compound, symmetry, functional, volume [Å³ per atom], experiment
W2MnFe3, R-3m, r2SCAN meta-GGA, 12.8, -
FeV2Se5, Cmcm, r²SCAN+rVV10, 21.1, -
Pd4Pt3Au, "C2/m, #12", r2SCAN meta-GGA, 15.4, -
Sr2Ag2SeSF2, "P4mm, #99", r2SCAN meta-GGA, 19.5, -
C14H20N2O2, "P21, #4", r²SCAN+rVV10, 7.9, -
MoSeBr, "F-43m, #216", r2SCAN meta-GGA, 22.4, -
Sc3ZrPt12, "P4/mmm, #123", r2SCAN meta-GGA, 15.9, -
Ca5In2Sb6, Pbam, r²SCAN+rVV10, 30.2, -
ScAgAu2Zn2, "P-3m1, #164", r2SCAN meta-GGA, 17.1, -
Ca3Ag7Ga2, "R-3m, #166", r2SCAN meta-GGA, 20.9, -
ScTi5N6, C2/m, r2SCAN meta-GGA, 9.7, -
HfPtSn, F-43m, r2SCAN meta-GGA, 21.3, volume = 20.94 Å³/atom (diffraction)
NpHCl2, "P63/mmc, #194", r²SCAN+rVV10, 21.2, -
Ti2Cr3Fe, "R-3m, #166", r2SCAN meta-GGA, 13.4, -
CaNi2Ge2, "I4/mmm, #139", r2SCAN meta-GGA, 16.4, -
C14H4Cl2N2O6, "P21/c, #14", r²SCAN+rVV10, 11.5, -
C6H13Cl2NO, "P-1, #2", r²SCAN+rVV10, 9.2, "volume = 9.72 Å³/atom (200 K, diffraction)"
Sr6SbAs2P, "P21/c, #14", r²SCAN+rVV10, 36.5, -
Co2CrS4, "Imma, #74", r2SCAN meta-GGA, 16.2, -
Mg2Ir3Si, Cmmm, r2SCAN meta-GGA, 13.9, -
SrCa7Mn7CrO21, "P1, #1", r²SCAN+U, 12.0, -
double perovskite La2ZnPtO6, -, r2SCAN meta-GGA, 12.6, -
SrPa2PuO8, "I-4m2, #119", r2SCAN meta-GGA, 13.4, -
Sm3DyO6, "R-3, #148", r2SCAN meta-GGA, 16.0, -